Computed values

According to GFN1-xTB (tight binding), TlGa3AlAs5 [R3m] has a volume per atom of 25.4 Å³/atom.

According to PET-MAD-S 1.6 (machine-learned potential), B2 YZn (under biaxial strain of -2% in the (111) plane) has a volume per atom of 22.1 Å³/atom. As measured, unstrained YZn (Pm-3m) has a volume of 22.56 Å³/atom (diffraction).